DFT results

Calculations on Ba2RuMgN [P4/mmm] with PBEsol (remark: without LO-TO splitting) yield an ω$_{max}$(Γ) of 644 cm-1. When C5H6O2 (P21/c) is measured, a = 9.1 Å (single crystal, 163 K, single-crystal X-ray diffraction, on the paper's own axes). Calculations on C5H6O2 [P21/c] (at 3 GPa) with r²SCAN+D3(BJ) yield an a-axis lattice constant of 8.439 Å, a unit cell dimension b of 10.36 Å, a lattice parameter c of 10.73 Å, a crystal density of 1.698 g/cm³, an average distance from each atom to its closest neighbor of 1.115 Å and a minimum first-shell distance around C of 1.078 Å. With evGW0@r²SCAN, we obtain for AuCl3 [P21/c] (at 1.5 GPa) a theoretical direct band gap of 3.393 eV. Calculations on Mg$_4$PbSSe$_4$ [R3m] with PBEsol yield a harmonic mean of the directional hole effective masses of 0.550 m_e. With r2SCAN, we obtain for TlNO2 [P3121] (+1.2% biaxial strain in the (0001) plane) (remark: doubtful) a harmonic mean of the directional hole effective masses of 1.666 m_e. As measured, O4Pb2Sn (lead-tin yellow type I, P42/mbc) at ambient pressure has a refractive index of 2.29 (at 589 nm). Calculations on O$_4$Pb$_2$Sn [I4/mmm] (P = 3 GPa) with r2SCAN yield a R at 589 nm of 21.07 %, a n at 589 nm of 2.697, an optical extinction coefficient at a wavelength of 589 nm of 0.000, a n at 193 nm of 2.144 and an optical extinction coefficient at a wavelength of 193 nm of 1.621. With r2SCAN, we obtain for orthorhombic LaO$_4$Ta (uniaxial ε_[100] = +3%, ε$_⊥$ = 0) an average distance from each atom to its closest neighbor of 2.035 Å, a minimum first-shell distance around Ta of 1.910 Å and a maximum distance from Ta to its first-shell neighbors of 2.081 Å. Calculations on Nb$_2$PbTi [P4$_2$/mmc] with PET-OMat-S (machine-learned potential) (remark: doubtful: the cell is unstable against strain in DFT) yield a C44 of 17.94 GPa, a Poisson's ratio from the Hill-averaged bulk and shear moduli of 0.436, an isotropic aggregate V$_P$ of 3.935 km s⁻¹, a transverse wave speed c$_T$ in a polycrystalline solid of 1.321 km s⁻¹ and a Debye characteristic temperature from elastic data of 166.9 K. Calculations on AuPt$_5$ [P4/mmm] with PET-OMat-S (machine-learned potential) yield an average volume per atom of 16.0 Å³ per atom. Calculations on Co3CuInBi [P3m1] with PET-OMat-S (machine-learned potential) yield a C44 of 19.99 GPa, a Poisson's ratio from the Hill-averaged bulk and shear moduli of 0.398, an isotropic aggregate V$_P$ of 3.844 km s⁻¹, a transverse wave speed c$_T$ in a polycrystalline solid of 1.581 km s⁻¹ and a Debye characteristic temperature from elastic data of 217.7 K. Calculations on CoFe$_3$Pt$_4$ [I4/mmm] with rev-vdW-DF2 (remark: not the ground state; doubtful: the run may have ended in a false, metastable or unconverged electronic or spin state) yield a magnetic moment per atom of 0.81 Bohr magnetons per atom. With PBEsol, we obtain for AlLaNi [C2/m] an average volume per atom of 20.2 Å³ per atom. Calculations on F$_6$KOs [R$\bar{3}$] with vdW-DF-cx (remark: doubtful) yield a harmonic mean of the directional hole effective masses of 6.830 m_e. Calculations on In$_4$S$_5$Sc$_2$Te$_3$ [Pm] with OFR2 yield a DOS within ~0.4 eV of E$_F$ of 0.323 states/eV per atom. With mBJ, we obtain for aluminum hafnium tantalum oxide (AlHfTaO₆) [P4₂nm] (on the lattice of AlGeTaO6) a theoretical direct band gap of 4.498 eV. With HSE06, we obtain for Hf$_3$Rh [Cmcm] a K$_0$ of 134 GPa.